Computed values

We ran DFT (r2SCAN) on CoMg2Ca (space group Cmcm, No. 63) and found that its volume is 21.5 Å³ per atom.
We ran SevenNet-0 (machine-learned potential) on Cu4PbSrO6 (space group C2/m, No. 12) (uniaxial strain ε = -4.5% along [100]) and found that its volume is 13.7 Å³ per atom.
We ran BEEF-vdW on CrRh4RuAl2 (space group P4/mmm) and found that its volume is 14.0 Å³ per atom.
When antiperovskite AlTi3N (uniaxial strain ε = +2.4% along [001]) is calculated with DFT-PBEsol, the volume is 13.7 Å³ per atom.
When InCuNi2 (space group Pmmn, No. 59) is calculated with mBEEF, the volume is 12.9 Å³ per atom.
We ran PET-OMAD-S (machine-learned potential) on Ag2BaSiSe2Te2 (space group Fmm2, No. 42) (uniaxial strain ε = +3% along [001]) and found that its volume is 28.5 Å³ per atom.
We ran LAK on AlGaTe2 (space group I4/mcm, No. 140) and found that its volume is 32.3 Å³ per atom.
When NbZrB2 (space group Amm2) is calculated with vdW-DF-cx, the volume is 12.3 Å³ per atom.
We ran DFT-PBEsol on MgGaInO4 (space group R3m, No. 160) ((0001) in-plane biaxial strain of -0.8%) and found that its volume is 11.6 Å³ per atom.
When Ni3CoTi4 (space group P-1, No. 2) (P-1 configuration, 50% heteroatomic pairs) is calculated with r²SCAN+rVV10, the volume is 13.2 Å³ per atom.
When AlMo4 (space group I4/m, No. 87) is calculated with PET-OMat-S (machine-learned potential), the volume is 15.6 Å³ per atom.
When SnLi2F6 (space group P321, No. 150) ((10-10) in-plane biaxial strain of +1%) is calculated with hybrid DFT (HSE06), the volume is 11.8 Å³ per atom.
When LaLuAsBi (space group R3m) (+3% biaxial strain in the (0001) plane) is calculated with DFT (r2SCAN), the volume is 30.5 Å³ per atom.
When Cu2C3S3 (space group P-1, No. 2) (under 6 GPa) is calculated with PET-MAD-S 1.6 (machine-learned potential), the volume is 12.8 Å³ per atom.
We ran DFT (LDA) on Sn3HfSe8 (space group P-3m1, No. 164) and found that its volume is 24.7 Å³ per atom.
When Hf2CSe MAX phase is calculated with SCAN, the volume is 15.6 Å³ per atom.
When rock-salt CdTe ((110) in-plane biaxial strain of +0.75%) is calculated with SCAN, the volume is 28.1 Å³ per atom. In the lab, unstrained CdTe (F-43m) shows a volume of 34.01 Å³/atom (diffraction).
When In2Ti5 (space group C2/m, No. 12) (uniaxial strain ε = -1% along [001]) is calculated with DFT-PBEsol, the volume is 17.5 Å³ per atom.
When Sc2LuLa3O9 (space group P3m1, No. 156) ((0001) in-plane biaxial strain of -3%) is calculated with DFT-PBEsol, the volume is 13.4 Å³ per atom.
When NbTl2SCl5 (space group I4mm, No. 107) is calculated with hybrid DFT (HSE06), the volume is 28.6 Å³ per atom.
When Cr2S3 (space group R-3c, No. 167) is calculated with MACE-MPA-0 (machine-learned potential), the volume is 17.2 Å³ per atom.
When Y2SbTe (space group Fd-3m) is calculated with DFT-PBEsol, the volume is 28.5 Å³ per atom.
When PdV2Te6 (space group C2/m) is calculated with r²SCAN+D3(BJ), the volume is 24.5 Å³ per atom.
When Ge2SnSi3C6 (space group P1, No. 1) is calculated with HSEsol, the volume is 11.9 Å³ per atom.